Simulation summary

| formula | symmetry | theory | volume [Å³ per atom] | observed |
|---|---|---|---|---|
| nichromite (nickel chromite) | - | BLYP | 10.7 | volume = 10.24 Å³/atom (302 K, diffraction) |
| cubic zinc telluride | - | rev-vdW-DF2 | 28.9 | volume = 28.08 Å³/atom (diffraction) |
| FeSi2 | Cmce | BEEF-vdW | 12.4 | volume = 12.54 Å³/atom (diffraction) |
| Mg2Pb | Fm-3m | PET-OMATPES (a learned potential that was trained on r2SCAN), at its own relaxed structure and not DFT's | 26.6 | volume = 26.38 Å³/atom (293 K, diffraction) |
| Sr2SnS3F2 | Pnma | r2SCAN meta-GGA | 21.1 | volume = 20.79 Å³/atom (diffraction) |
| TlInP2Se6 | P-1 | revTPSS | 27.7 | volume = 26.06 Å³/atom (175 K, diffraction) |
| defect chalcopyrite cadmium thiogallate | - | DFT (PBE) | 23.6 | volume = 22.37 Å³/atom (diffraction) |
| apatite calcium fluoride phosphate | - | PBEsol, at 300 K with vibrations, on the crystal relaxed again in that | 12.5 | volume = 12.52 Å³/atom (diffraction) |
| Cr5Si3 | I4/mcm | B3LYP | 13.9 | volume = 12.18 Å³/atom (diffraction) |
| C15 GdRh2 | - | PET-OMat (a learned potential that was trained on PBE), at its own relaxed structure and not DFT's | 18.1 | - |
| rhombohedral sulphur | R-3 | r2SCAN+rVV10 | 23.1 | volume = 24.10 Å³/atom (diffraction) |
| yellow-phase cesium lead triiodide | - | r2SCAN+D3 | 45.1 | volume = 47.46 Å³/atom (295 K, diffraction) |
| enargite-type copper thiophosphate | - | LAK | 18.1 | volume = 17.52 Å³/atom (diffraction) |
| Sn2P2Se6 | P21/c | r2SCAN+D3 | 25.9 | volume = 25.23 Å³/atom (diffraction) |
| Ruddlesden-Popper strontium orthotitanate | I4/mmm | revTPSS | 13.7 | volume = 13.58 Å³/atom (diffraction) |
| LiMgVO4 | Cmcm | r2SCAN0 | 10.5 | volume = 10.80 Å³/atom (293 K, diffraction) |
| Ba3ThSe7 | Imm2 | revTPSS | 31.6 | - |
| boron nitride | F-43m | r2SCANh | 5.8 | volume = 5.91 Å³/atom (diffraction) |
| rock-salt lead(II) sulfide | - | RPBE | 28.1 | volume = 25.86 Å³/atom (120 K, diffraction) |
| diaoyudaoite (sodium beta-alumina) | - | PBE+D3 | 10.7 | volume = 10.53 Å³/atom (diffraction) |
| HfB2O5 | P21/c | revPBE+D3 | 8.6 | - |
| wurtzite-stannite Cu2CdSiS4 | - | revTPSS | 19.1 | volume = 19.24 Å³/atom (diffraction) |
| blue vitriol (CuSO4·5H2O) | - | r2SCAN+D3 | 8.3 | volume = 8.72 Å³/atom (diffraction) |
| Ni4B3 | Pnma | B3LYP | 8.5 | volume = 8.36 Å³/atom (diffraction) |